Cd1 Ge2 O4 Zn1 (No. 6)
functional: GGA-PBE
formation energy from the elements: -1.08 eV/atom

Cd1 Hg1 S4 Zn2 (No. 8)
functional: GGA-PBEsol
formation energy from the elements: -0.57 eV/atom

Pt2HgSe3 (P-3m1)
functional: GGA-PBEsol
formation energy from the elements: -0.37 eV/atom

hexagonal magnesium diboride
functional: SevenNet-0 (machine-learned potential)
formation energy from the elements: -0.15 eV/atom
measured: formation enthalpy -51.5 kJ/mol (calorimetry)

Mg2SiGeO6 (R3)
functional: LDA
remark: doubtful: it includes the strain energy of another functional's geometry
formation energy from the elements: -2.71 eV/atom

Mo1 Nb1 (No. 166)
functional: MACE-MPA-0 (machine-learned potential)
formation energy from the elements: 0.24 eV/atom

Ag1 La1 O6 V2 (No. 123)
functional: GGA-PBEsol
remark: doubtful: it includes the strain energy of another functional's geometry
formation energy from the elements: -2.37 eV/atom

LiBeN (P21/c)
functional: PBE+D4
remark: doubtful: it includes the strain energy of another functional's geometry
formation energy from the elements: -0.96 eV/atom

Al2 Bi3 Ga1 (No. 44)
functional: SevenNet-l3i5+D3(BJ) (machine-learned potential)
formation energy from the elements: 0.14 eV/atom

Br4 Ge1 Sn1 (No. 129)
functional: rVV10
formation energy from the elements: -0.79 eV/atom

B2 Ir3 Pt3 Ta2 (No. 99)
functional: MACE-MPA-0 (machine-learned potential)
formation energy from the elements: -0.26 eV/atom

fluorite-type silicon(IV) oxide (No. 225)
functional: GGA-PBE
formation energy from the elements: -1.51 eV/atom
measured: SiO2 (cristobalite): formation enthalpy -909.5 kJ/mol (298 K, marked uncertain)

C1 Ge1 Pb1 Sn1 (No. 156)
functional: LDA
remark: doubtful: it includes the strain energy of another functional's geometry
formation energy from the elements: 0.79 eV/atom

Zr2VPd3Si3 (Amm2)
functional: PET-OMat-S (machine-learned potential)
formation energy from the elements: -0.80 eV/atom

Al3 In3 N4 Sb2 (No. 156)
functional: PET-OMat-S (machine-learned potential)
remark: doubtful: it includes the strain energy of another functional's geometry
formation energy from the elements: -0.50 eV/atom

Cu1 Ni1 (No. 187)
functional: GGA-PBEsol
formation energy from the elements: 0.02 eV/atom